Calculated properties

In the lab, SnTiO3 (R-3) shows a bulk modulus of 23 GPa (synchrotron powder diffraction in a diamond anvil cell to 19 GPa). Within r²SCAN, tetragonal SnTiO₃ is found to have an incompressibility of 77 GPa. Within r²SCAN, sodium lithium strontium selenide (NaLi₃Sr₂Se₄) in Cm is found to have a lowest ω_opt(Γ) (< 0 if imaginary) of 74.08 1/cm, a one-third of the trace of the high-frequency dielectric tensor of 4.254 and a static refractive index n(0) averaged over directions of 2.062. Within AM05, BaMgAu₂Ga intermetallic in I4̄m2 is found to have a mean density of states in a window of roughly ±0.2 eV centred on E_F of 0.511 states/eV per atom. Within MVS, Li₂InAlS₂Se₂ in C2 is found to have a conduction-band effective mass of 0.40 m_e. calcium iridium indium nitride (Ca₂IrInN) in P4/mmm was studied in MACE-MPA-0 (machine-learned potential), where its volume equals 20.8 A^3/atom. Within AK13, Li2Be2PSb in P4mm (remark: doubtful) is found to have a conduction-band effective mass of 0.41 m_e. Experimentally, unstrained MnGa2S4 (I-4) has a band gap of 3.47 eV (single crystal, in the basal plane, spectroscopic ellipsometry). defect chalcopyrite MnGa₂S₄ (under biaxial strain of -1.5% in the (001) plane) was studied in r2SCAN+rVV10, where its theoretical band gap equals 1.92 eV. Al₂TeSe₄ in I4/m was studied in PET-OMat-S (machine-learned potential), where its lowest ω_opt(Γ) (< 0 if imaginary) equals 98.25 1/cm, its directionally averaged lattice thermal conductivity κ_L at 300 K equals 4.363 W/m-K, its lattice thermal conductivity perpendicular to the c axis at 300 K equals 3.862 W/m-K, its c-axis lattice thermal conductivity at 300 K equals 5.365 W/m-K and its directionally averaged lattice thermal conductivity at 300 K without isotope scattering equals 4.462 W/m-K. Ti₂SSeTe₂ in P3m1 (under biaxial strain of -3.6% in the (0001) plane) was studied in r2SCAN+rVV10, where its volume equals 23.0 A^3/atom. Within GGA-PBEsol, CaLaRu2Sn2 in P4mm is found to have a volume of 23.7 A^3/atom. Within MACE-MPA-0 (machine-learned potential), SrMgIn₂ intermetallic in Fm3̄m is found to have a lowest ω_opt(Γ) (< 0 if imaginary) of 72.29 1/cm. Experiment gives GeS (Pnma) a smallest direct gap of 1.59 eV (single crystal, 295 K, photoreflectance). GeS in Cmcm was studied in HISS+SOC, where its theoretical lowest direct bandgap equals 0.996 eV. Na₂BeGeSe₂S₂ in C2 was studied in r²SCAN, where its low-frequency dielectric constant equals 8.9. Mg₄Co intermetallic in I4/m was studied in SevenNet-l3i5 (machine-learned potential) (remark: without LO-TO splitting), where its maximum zone-center phonon frequency (no LO-TO splitting) equals 254 1/cm. titanium arsenide (TiAs) in P6₃/mmc (+3% strain applied along the [112̄0] axis) was studied in LDA, where its volume equals 16.6 A^3/atom. YCu₄Al₂ intermetallic in I4/mmm was studied in r²SCAN, where its volume equals 14.7 A^3/atom. silver aluminum gallium sulfide (Ag₂AlGaS₄) in I4̄ was studied in r²SCAN, where its ρ equals 4.281 g/cm^3, its mean nearest-neighbour (NN) spacing equals 2.339 Å, its a equals 5.745 Å, its c lattice constant equals 10.36 Å, its average distance from Ga to its 4 nearest neighbors equals 2.285 Å and its average distance from Al to its 4 nearest neighbors equals 2.260 Å. barium cadmium silver germanide (BaCdAgGe₂) in I4̄m2 was studied in PET-OMAD-S (machine-learned potential), where its lowest ω_opt(Γ) (< 0 if imaginary) equals 40.87 1/cm. RbNa₂BN₂ in I4/mmm was studied in HSE06+BSE, where its binding energy of the lowest Q = 0 exciton equals 0.832 eV and its n(589 nm) with excitonic effects equals 1.961. Within HSE, Ir₂Ag₅ intermetallic in C2/m is found to have a mean density of states in a window of roughly ±0.2 eV centred on E_F of 0.422 states/eV per atom. Within GGA-PBEsol, Sc2AlN3 in Immm (-0.5% uniaxial strain along [001]) (remark: without LO-TO splitting) is found to have a maximum zone-center phonon frequency (no LO-TO splitting) of 628 1/cm. Within r2SCAN+SOC, Hf2In2N in R-3m (at 12 GPa) is found to have a mean density of states in a window of roughly ±0.2 eV centred on E_F of 0.337 states/eV per atom. GaAl2P3 in C222 was studied in PET-OMAD-S (machine-learned potential) (remark: without LO-TO splitting), where its maximum zone-center phonon frequency (no LO-TO splitting) equals 438 1/cm. Ca₂RhPt₃ intermetallic in R3̄m was studied in r²SCAN, where its lowest ω_opt(Γ) (< 0 if imaginary) equals 79.37 1/cm.